First-principles data

PBEsol predicts that rock-salt NZr (Fm-3m) (remark: without LO-TO splitting) has a top zone-centre optical mode of 502 cm-1.
PBEsol gives trigonal CMoSiW (P3m1) (remark: without LO-TO splitting) a top zone-centre optical mode of 618 cm-1.
PET-OMAD-S (machine-learned potential) gives In3AlP4 (P3m1) (remark: without LO-TO splitting) a top zone-centre optical mode of 418 cm-1.
PBEsol gives hexagonal N2NbRu (P-6m2) (remark: without LO-TO splitting) a top zone-centre optical mode of 557 cm-1.
WC predicts that B2 AlRu (Pm-3m) (5 GPa) (remark: without LO-TO splitting) has a top zone-centre optical mode of 335 cm-1.
Measurements on CuLaO2 (R-3m) find a highest zone-centre phonon of 652 cm⁻¹ (3-layer polytype, powder, Raman). PBEsol gives delafossite CuLaO2 (remark: without LO-TO splitting) a top zone-centre optical mode of 648 cm-1.
Experimentally, IK (Fm-3m) has a highest zone-centre phonon of 101 cm⁻¹ (film, far-infrared transmission). r2SCAN+D3(BJ) gives cubic IK (Fm-3m) (remark: without LO-TO splitting) a top zone-centre optical mode of 109 cm-1.
PBEsol gives trigonal Al3As2P (P3m1) (biaxial ε∥ = -2%, (10-10) plane) (remark: without LO-TO splitting) a top zone-centre optical mode of 442 cm-1.